Calculated properties

Within r²SCAN, ordered Pb2HgSeTe0.5S1.5 in #5 is found to have a calculated min. direct gap of 1.401 eV.
Within BLYP, Rb4NaH5 in R-3m is found to have a V/N of 26 A^3/atom.
Within r²SCAN, BaPb2SrO4 in Cmmm (remark: doubtful: the cell and its end members may not have kept one structure) is found to have an energy relative to the composition-weighted average of Ba3SrO4 and Pb3SrO4 in their Cmmm forms of -31.25 meV/atom.
CuAlSTe in #24 was studied in PBEsol, where its enthalpy of formation equals -0.5 eV atom⁻¹.
Within B1WC, MgO2 in #205 is found to have a calculated electronic band gap of 5.9 eV. In the lab, MgO2 (Pa-3) shows an optical gap of 4.41 eV (nanostructure, UV-Vis absorption).
Within PBEsol, MgZrIrRh in #216 (on the lattice of MgTiIrRh) is found to have a mean density of states in a window of roughly ±0.2 eV centred on EF of 0.202 states/eV per atom, a mean carrier speed at the Fermi energy of 4.859 10⁵ m/s, a ħω_p (directional average) of 2.942 eV and a mean ρ0 × λ over crystal directions of 34.07 10⁻¹⁶ Ω m².
Within r²SCAN, IrSnS in P21/c is found to have an enthalpy of formation of -0.5 eV atom⁻¹.
MgZn3S2Se2 in R3m (+1% uniaxial strain along [0001]) was studied in GW (G₀W₀@r2SCAN), where its calculated electronic band gap equals 2.9 eV.